DFT results

Formula & Symmetry & System & Method & Result & experiment \\
\hline
Mg$_2$Pd$_2$Al & Immm & [001] axis strained uniaxially by +0.5% & DFT-HSE06 & density of states within about 0.2 eV of the Fermi level 0.333 states/eV per atom; energy relative to the unstrained cell -0.012 meV/atom; uniaxial stress, positive in tension 0.285 GPa & - \\
BNbO$_4$ & I$\bar{4}$ & - & DFT-HSE06 & volume 18.0 Å³ per atom & BNbO4 (I41/amd): volume 8.81 Å³/atom (diffraction) \\